compound & space group & case & measured & method & remark & result \\
\hline
AmO2 & Fm-3m & - & - & M06-SX & - & largest local magnetic moment (spin contribution) 5.197 Bohr magnetons \\
rhombohedral ZnFeLa2O6 & R-3 & - & - & DFT-r2SCAN & - & largest local magnetic moment (spin contribution) 3.442 Bohr magnetons \\
MgV4O10 & P-1 & - & - & r²SCAN+D3(BJ)-ATM & - & largest local magnetic moment (spin contribution) 0.773 Bohr magnetons \\
trigonal MnMg2Br6 & P-31m & - & - & LAK & - & largest local magnetic moment (spin contribution) 4.516 Bohr magnetons \\
Bi2Sb4S4Te5 & - & Ge substituting for Bi (next to 2 S and 4 Te) in a sheet, 1 in 4 & - & DFT-r2SCAN & - & largest local magnetic moment (spin contribution) 0.124 Bohr magnetons \\
FeC6N6H8O2 & C2/m & - & - & TM & - & largest local magnetic moment (spin contribution) 3.601 Bohr magnetons \\
rhombohedral GaFeV3Se8 & R3m & - & - & DFT-HSE06 & - & largest local magnetic moment (spin contribution) 3.268 Bohr magnetons \\
VSn2 & - & (0001) film, about 7 Å thick, with Pb for the outermost Sn & - & WC & - & largest local magnetic moment (spin contribution) 2.868 Bohr magnetons \\
Th2N2Se & P-3m1 & Sb substituting for Se, 1 in 6 & - & DFT-r2SCAN & doubtful & largest local magnetic moment (spin contribution) 0.470 Bohr magnetons \\
Mg5NiO6 & C2/m & - & - & TM & - & largest local magnetic moment (spin contribution) 1.600 Bohr magnetons \\
monoclinic CrRbCl3 & C2/c & - & - & DFT-PBEsol & not the ground state & largest local magnetic moment (spin contribution) 3.467 Bohr magnetons \\
rhombohedral CaI2 & R-3m & I-site Se, 1-in-24 replacement & - & DFT-r2SCAN & doubtful: differences from other cells or methods may come from unequal k-meshes, smearings or other settings & largest local magnetic moment (spin contribution) 0.651 Bohr magnetons \\
Mo3VS6Se2 & P-6m2 & - & - & r²SCAN+rVV10 & - & largest local magnetic moment (spin contribution) 1.027 Bohr magnetons \\
rock-salt SnTe & Fm-3m & Rh substituting for Sn, 1 in 16 & - & LMBJ & - & largest local magnetic moment (spin contribution) 0.586 Bohr magnetons \\
Hf2VS4Se2 & C2/m & - & - & HSE06+D3(BJ) & - & largest local magnetic moment (spin contribution) 1.129 Bohr magnetons \\
3R-AlCuO2 & - & Cu-site Re, 1-in-16 replacement & - & DFT-r2SCAN & doubtful & largest local magnetic moment (spin contribution) 1.988 Bohr magnetons \\
orthorhombic CoCaO2 & Cmmm & - & - & DFT-HSE06 & - & largest local magnetic moment (spin contribution) 2.664 Bohr magnetons \\
SnMoO4 & I41md & - & - & HSE12 & not the ground state & largest local magnetic moment (spin contribution) 1.327 Bohr magnetons \\
trigonal CoRhSrO6 & P312 & - & - & HISS & - & largest local magnetic moment (spin contribution) 1.067 Bohr magnetons \\
rhombohedral CrCuS2 & R3m & - & ordered moment = 2.37 μB (for Cr, by neutron diffraction) & DFT-PBEsol & - & largest local magnetic moment (spin contribution) 2.815 Bohr magnetons \\
monoclinic TiCrAgS4 & P2/m & - & - & DFT-r2SCAN & - & largest local magnetic moment (spin contribution) 2.814 Bohr magnetons \\
VHf2SeS5 & Cm & - & - & DFT-r2SCAN & - & largest local magnetic moment (spin contribution) 1.183 Bohr magnetons \\
Te6Se17IO6 & P1 & - & - & DFT (LDA) & doubtful & largest local magnetic moment (spin contribution) 0.054 Bohr magnetons \\
BaCoO2 & P3121 & (10-10) surface, 6.6 Å film & - & PBEsol+U+SOC & - & largest local magnetic moment (spin contribution) 2.717 Bohr magnetons; largest single-atom μ_orb (magnitude) 0.213 Bohr magnetons \\